First-principles data

ordered NaTa0.5Nb0.5O3 (Pmm2) by HSE06@PBE -> calculated minimum direct band gap 4.070 eV
Br2Pb (Cmce), biaxial ε_∥ = +3%, (001) plane by r²SCAN+rVV10 -> calculated minimum direct band gap 2.948 eV [expt.: unstrained Br2Pb (Pnma): optical gap = 3.97 eV (8 K, polarized reflectance)]
LiBiO3 (R3c) by GW (G0W0 from PBE) -> calculated minimum direct band gap 1.760 eV [expt.: LiBiO3 (Pccn): optical gap = 1.8 eV (diffuse reflectance)]
InGaSe2 (R3m) by r²SCAN+D4 -> calculated minimum direct band gap 0.771 eV
CdHgSeTe (P3m1), -1% uniaxial strain along [0001] by HSE06 -> calculated minimum direct band gap 0.281 eV
wurtzite GaP (P6_3mc) by SCAN -> calculated minimum direct band gap 1.678 eV [expt.: GaP (P63mc): band gap = 2.19 eV (nanostructure, film, 10 K, photoluminescence excitation)]
t-HfO2, at a pressure of 2 GPa by r2SCAN -> calculated minimum direct band gap 5.299 eV [expt.: HfO2 (monoclinic, P21/c) at ambient pressure: smallest direct gap = 5.61 eV (powder, 300 K, diffuse reflectance)]
CO8Si3 (C2) by PBE -> calculated minimum direct band gap 5.957 eV